According to GFN1-xTB (tight binding), Pt2SSe3 in Pm (remark: doubtful: it relaxed to a cell whose proportions differ from the given one's by over 8%) has an average DOS within approximately ±0.4 eV of the Fermi level of 0.148 states/eV per atom.
According to rev-vdW-DF2, trigonal SnPb2ZnO5 in P3m1 (+1.6% biaxial strain in the (0001) plane, other dimensions held) has an energy difference ΔE with respect to the unstrained lattice of 5.274 meV per atom and an average in-plane stress (σ_xx + σ_yy)/2 (tensile > 0) of 3.501 GPa.
According to PBEsol, rhombohedral MnCaSSe in R3m (remark: not the ground state) has a largest on-site spin moment of 4.274 Bohr magnetons.
According to PBE, orthorhombic Ni3MnC3 in Pnma has a mean atomic volume of 10 Å³ per atom.
According to GFN1-xTB (tight binding), rhombohedral In5P4Sb in R3m (-3% biaxial strain in the (0001) plane) has an energy difference ΔE with respect to the unstrained lattice of 16.26 meV per atom and an average in-plane stress (σ_xx + σ_yy)/2 (tensile > 0) of -3.176 GPa.
At the PBE level, tetragonal Al2ScYO6 in I-42m shows a harmonic mean of the directional hole effective masses of 1.112 m₀.
At the PBE level, orthorhombic AlGaCu2O4 in Pnnm (-4.5% biaxial strain in the (001) plane, other dimensions held) shows a computed bandgap of 2.1 eV. In experiments on unstrained CuAl0.5Ga0.5O2 (alloy, R-3m), the band gap is 2.84 eV (optical absorption).
According to PBE, AgCuCoSn in F-43m (at 2.5 GPa) has a computed bandgap of 0.0 eV.
At the PET-MAD-S 1.6 (machine-learned potential) level, tetragonal ZrHf3O8 in I-42m (-3% uniaxial strain along [001]) shows a mean atomic volume of 11 Å³ per atom.
At the PBEsol level, orthorhombic Ga2Fe3Mn3 in Amm2 (-3% biaxial strain in the (010) plane) shows a computed bandgap of 0.0 eV.
At the HSE06 level, zinc-blende SnC (remark: doubtful: the k-points may have missed a band edge, or a crossing of bands) shows a computed bandgap of 2.0 eV.
At the PBEsol level, tetragonal In6La in P4/nbm (+3% uniaxial strain along [100]) shows a lattice constant c of 8.487 angstrom, a density of 7.302 g/cm^3, a mean distance to the closest neighbouring atom of 2.927 angstrom, a shortest bond length from In to its first coordination sphere of 2.746 angstrom, a maximum distance from In to its first-shell neighbors of 3.543 angstrom and a mean transverse strain ε_trans of -0.589 %.